According to PBEsol, a nanosheet of PbSb₂Te₄ has a directional harmonic mean hole mass ⟨1/m_h*⟩⁻¹ of 0.307 mₑ. At the PET-OMAD-S (machine-learned potential) level, Cd replacing Ga (CdGa) in β-NiGa (1 in 16) shows a ΔE_sub of 0.81 eV. According to LDA, a nanosheet of monoclinic Mo₂S₃Se (#10) (2 layers) has an ionisation energy of 5.70 eV. According to PBE, Si replacing Be (SiBe) in antifluorite Be₂B (1 in 32) has a cell length a of 4.587 Å, an average of the 4 shortest interatomic distances from the doping site of 2.001 Å and a ΔV/V (per-atom volumes) of 1.084 %. According to LDA, the neutral Ga self-interstitial (Gaᵢ) in tetragonal intermetallic MgSc₂Ga₂ (#127) (30-atom cell) has a density of states N(E) averaged over approximately E_F ± 0.4 eV of 0.630 states/eV per atom. At the WC level, the (001) surface of WGe2 (I4/mmm) (8.2 Å film) shows a vacuum work function of 4.56 eV. According to HSE06@PBE, a nanosheet of alpha-SnSe (#62) (3 layers) has an ionisation energy of 4.64 eV. As measured, SnSe (orthorhombic (GeS-type, Pnma)) has an ionisation energy of 4.92 eV ((100) face, XPS secondary cut-off). At the PBEsol level, hexagonal tantalum vanadium nitride (TaVN₂) (#187) (remark: doubtful) shows a density of states N(E) averaged over approximately E_F ± 0.2 eV of 0.088 states/eV per atom. At the PBEsol level, a neutral Zr-on-Hf antisite (site 2 of 2) in Hf4ZrC5 (R-3m) (30-atom cell) shows a density of states N(E) averaged over approximately E_F ± 0.4 eV of 0.150 states/eV per atom. At the LAK level, monoclinic indium aluminum oxide (InAlO₃) (#12) (remark: doubtful: it includes the strain energy of another functional's geometry) shows an E_form of -2.66 eV per atom. According to MACE-MPA-0 (machine-learned potential), cubic intermetallic AuAlGa (#216) has an energy of mixing ΔE_mix (reference states: AuAl₂ and AuGa₂, both in space group Fm3̄m) of 14.33 meV/atom. At the r2SCAN level, the neutral Ti self-interstitial (Tiᵢ) in orthorhombic barium titanium oxide (BaTiO₃) (#35) (under +2.4% of biaxial strain in the (110) plane, 30-atom cell) (remark: doubtful: the moment doesn't fit the electron count, so bands are partly filled on this k-mesh) shows a theoretical largest eigenvalue gap in the neighborhood of the Fermi level of 2.179 eV and a theoretical energy gap between occupied and unoccupied states of 0.000 eV. In the lab, BaTiO3 (P4mm) shows a band gap of 3.3 eV (n-type). At the PBE level, Bi substituting for Si (site 1 of 3) in Si4GeSn3 (P2) (25% Bi) shows a density of states N(E) averaged over approximately E_F ± 0.4 eV of 0.222 states/eV per atom. At the r2SCAN level, B replacing C (BC) in rhombohedral Si₃C (#160) (6.25% B) shows a density of states N(E) averaged over approximately E_F ± 0.4 eV of 0.143 states/eV per atom. At the vdW-DF-cx level, SnGeSe4 (P2/m) shows an E_form of -0.27 eV per atom. According to HSE06@PBE, rutile GeO₂ (#136) has a theoretical E_gap of 3.32 eV. Measurements on it find a band gap of 4.68 eV (rutile, 10 K, optical absorption). According to PBE+D3(BJ), a nanosheet of rhombohedral tantalum sulfide (TaS₂) (#166) (3 layers) has an avg. NN distance r_NN of 2.467 Å, a separation of the outermost nuclei along the surface normal of 14.84 Å and a mean spacing of neighbouring layers of 5.874 Å. According to PBE, a L12 TiPt₃(111) slab (6.8 Å film) (remark: doubtful: it includes the strain energy of another functional's geometry) has a surface energy γ of 1.72 J m⁻². According to PBE, the (100) surface of orthorhombic platinum nickel silicide (PtNiSi₂) (#31) (7.0 Å film) has a density of states N(E) averaged over approximately E_F ± 0.2 eV of 0.441 states/eV per atom. According to HSE06, Bi substituting for Sn in CdSnF6 (R-3) (under +3% of biaxial strain in the (0001) plane, 1 in 4) has a theoretical largest eigenvalue gap in the neighborhood of the Fermi level of 2.942 eV, a theoretical energy gap between occupied and unoccupied states of 1.405 eV, a total magnetic moment per cell of 1 μB and a maximum local spin moment of 0.149 μB. At the RPBE+D3 level, trigonal In₆As₂PSb₃ (#157) shows a theoretical E_gap of 0.00 eV. At the LDA level, the (112̄0) surface of rhombohedral yttrium aluminum oxide (YAlO₃) (#167) (7.9 Å film) (remark: doubtful: it includes the strain energy of another functional's geometry) shows a surface energy γ of 1.80 J m⁻². At the PET-MAD-S 1.6 (machine-learned potential) level, a neutral N-site vacancy (VN) in hexagonal hafnium tantalum nitride (HfTaN₂) (#187) (36-atom cell, from the pure elements) shows an E_f of 2.62 eV. At the PBEsol level, a (110)-oriented slab of gallium nitride (GaN) (about 10 Å thick, with Sc for the outermost Ga) shows an avg. NN distance r_NN of 1.951 Å, a separation of the outermost nuclei along the surface normal of 8.206 Å and a first-neighbor distance from a substitutional site to the film's host atoms of 1.981 Å. According to r2SCAN+D3(BJ), Br replacing Cl (BrCl) in monoclinic beryllium chloride (BeCl₂) (#15) (1 in 20) (remark: doubtful) has a unit-cell parameter b of 9.756 Å and a lattice parameter c of 5.184 Å. According to PBE, tetragonal intermetallic Sr₃Hg₂ (#127) has a volume per atom of 37.3 Å³/atom. At the PBEsol level, a (112̄0)-oriented slab of cadmium sulfide (CdS) (about 8 Å thick) shows an ionisation energy of 6.12 eV. At the r2SCAN level, a low-temperature Ni₃Sn₂(100) slab (7.1 Å film) shows a density of states N(E) averaged over approximately E_F ± 0.2 eV of 0.724 states/eV per atom. At the PBEsol level, Ga replacing Si (GaSi) in orthorhombic SiC (#44) (under -3% of biaxial strain in the (110) plane, 1 in 16) shows a cell length a of 2.990 Å, a unit-cell parameter b of 3.141 Å, a lattice parameter c of 4.228 Å and a ΔV/V (per-atom volumes) of 0.794 %. At the PET-MAD-S 1.6 (machine-learned potential) level, a monoclinic W₃GeSi₅(010) slab (#8) (6.8 Å film) shows a surface energy γ of 2.11 J m⁻². At the PBEsol level, the (11-20) surface of hcp Y (P63/mmc) (7.2 Å film) shows a density of states N(E) averaged over approximately E_F ± 0.2 eV of 1.809 states/eV per atom. At the SCAN level, CoNi4Si5 (Cmmm) shows a density of states N(E) averaged over approximately E_F ± 0.4 eV of 0.320 states/eV per atom.